trigonal ordered WSe1.25Te0.75 (space group P3m1) (-3.6% isotropic strain within the (0001) plane) was studied in PBE+D3(BJ), where its lattice constant a equals 3.239 Å, its lattice constant c equals 26.67 Å, its density equals 10.37 g/cm³, its mean distance to the nearest neighbour equals 2.568 Å, its shortest distance from Se to its first shell of neighbours equals 2.520 Å and its longest distance from Se to its first shell of neighbours equals 2.530 Å. monoclinic Ge2Si4C (space group Cm) was studied in PET-OMAD-S (machine-learned potential), where its volume equals 17.4 Å³ per atom. tetragonal GeSb2Te4 (space group I-4m2) was studied in GGA-PBEsol, where its formation energy equals -0.01 eV per atom. Experimentally, GeSb2Te4 (layered tetradymite-like, R-3m) has a formation enthalpy of -79.14 kJ/mol (298 K, silver-saturated, extrapolated from 455-505 K, EMF of galvanic cells). Within GGA-PBE, orthorhombic VZrSi2 (space group Cmmm) is found to have a density of states at the Fermi level of 0.535 states/eV per atom and a mean Fermi velocity of 3.877 10⁵ m/s. monoclinic Ni8CoFe3 (space group P2/m) (+1.5% isotropic strain within the (010) plane) was studied in MEAM (force field), where its energy relative to the unstrained cell equals 4.284 meV/atom and its mean in-plane stress, positive in tension equals 4.004 GPa. trigonal NbO2 (space group P-3m1) was studied in PBE+D3(BJ) (remark: without LO-TO splitting), where its highest zone-center phonon frequency equals 564 cm⁻¹. hexagonal CO2 (space group P6_222) was studied in GGA-PBE, where its volume equals 8.2 Å³ per atom. Experimentally, CO2 (Pa-3) has a volume of 14.82 Å³/atom (150 K, diffraction). Within GGA-PBE, Sr3HfRuO7 (space group I4mm) (+1.6% biaxial strain in the (001) plane, other dimensions held) (remark: doubtful) is found to have a density of states within about 0.4 eV of the Fermi level of 0.243 states/eV per atom and an energy relative to the unstrained cell of 6.561 meV/atom. Within GGA-PBEsol, trigonal ordered Sc0.5In0.5N (space group P3m1) (remark: without LO-TO splitting) is found to have a highest zone-center phonon frequency of 561 cm⁻¹. InGa3O6 (space group R-3) (R-3 order with 12% unlike pairs) was studied in r²SCAN, where its volume equals 10.4 Å³ per atom. Within GW (G0W0@PBE), monoclinic WSnO5 (space group Pm) (at p = 20 GPa) is found to have a computed smallest direct gap of 2.493 eV. Within GGA-PBEsol, O3-NaRhO2 (space group R-3m) (+1.5% biaxial strain in the (0001) plane) is found to have a lowest optical phonon at the zone centre (negative if imaginary) of 170.2 cm⁻¹, a mean electronic relative permittivity of 7.010 and a long-wavelength refractive index (mean over directions) of 2.648. cubic NiMoSi (space group F-43m) (in the TaNiSi lattice) was studied in revPBE, where its net magnetic moment equals 0.59 μB per atom. Within MACE-MPA-0 (machine-learned potential), tetragonal ZnHgOsCr (space group P4mm) (at p = 8 GPa) is found to have a volume of 15.1 Å³ per atom. Within GGA-PBEsol, cubic BiTaCaO6 (space group F-43m) is found to have a mean electron effective mass of 0.28 electron masses. Within EAM (force field), monoclinic ordered W0.875Mo0.125 (space group C2/m) (+0.8% axial strain in the [010] direction) is found to have an energy relative to the unstrained cell of 1.237 meV/atom and a uniaxial stress, positive in tension of 3.135 GPa.